Simulation summary

| compound | space group | functional | bulk modulus B [GPa] | measured |
|---|---|---|---|---|
| TaCuGa2 | P4/mmm | r²SCAN | 160 | - |
| TaMo4C5 | P63/mmc | PBEsol | 361 | - |
| MgB2C2 | Cmce | PBEsol | 161 | - |
| BaGa2Te2Se2 | Cccm | r2SCAN+rVV10 | 29 | - |
| Cd3TeO6 | R-3 | r²SCAN | 126 | - |
| TaNiPt2 | I4/mmm | r²SCAN | 276 | - |
| Cu2CdSiS4 | P-1 | r2SCAN+rVV10 | 44 | - |
| MnCu5Sn2 | Amm2 | r²SCAN | 112 | - |
| GaSnSbO6 | Pnc2 | r²SCAN | 211 | - |
| Pt2AuAl | P4/mbm | r²SCAN | 201 | - |
| Na2MgSnSi4O12 | C2 | r²SCAN | 112 | - |
| InGaS3 | R3m | r2SCAN+rVV10 | 43 | - |
| Mg2RuIrSi2 | P-4m2 | r²SCAN | 126 | - |
| corundum-type In2O3 | R-3c | r2SCAN+rVV10 | 181 | bulk modulus 176 GPa (powder, room-temperature X-ray diffraction in a diamond anvil cell) |
| Ru7IrO16 | Immm | r²SCAN | 264 | - |
| RbNbO3 | Pm-3m | PBEsol | 188 | - |
| LiY2AsO6 | P21/c | r²SCAN | 140 | - |
| delafossite silver gallate | R-3m | r2SCAN+rVV10 | 166 | bulk modulus 172 GPa (delafossite, powder, high-pressure X-ray diffraction) |
| Ba2ZnSi3 | P6/mmm | r2SCAN+rVV10 | 57 | - |
| ScPt6Zn | P4/mmm | r²SCAN | 227 | - |
| GdAg14Cd6GaSn6Te14Se14 | C2 | r2SCAN+rVV10 | 44 | - |
| Sr3AsCl3 | Pm-3m | r2SCAN+rVV10 | 37 | - |
| Sc4Ti2C4NBr | P-3m1 | r²SCAN | 153 | - |
| Ni3In2Bi | P6/mmm | r²SCAN | 104 | - |
| Lu2Sc4ReN8 | C2/m | r²SCAN | 191 | - |
| Ac3SnS2 | Pmma | r²SCAN | 59 | - |
| CuGe2SiSbTe | P3m1 | r2SCAN+rVV10 | 65 | - |
| Ir2AgP2Cl | I4/mmm | PBEsol | 105 | - |
| LiCuAl2Te4 | I-4 | r2SCAN+rVV10 | 44 | - |
| lead hafnium oxide | R3c | r²SCAN | 96 | PbHfO3 (orthorhombic perovskite, Pbam): bulk modulus 142 GPa |
| cupric chromate | P-1 | r2SCAN+U+rVV10 | 33 | - |
| SrCu9Si4 | I4/mcm | r²SCAN | 136 | - |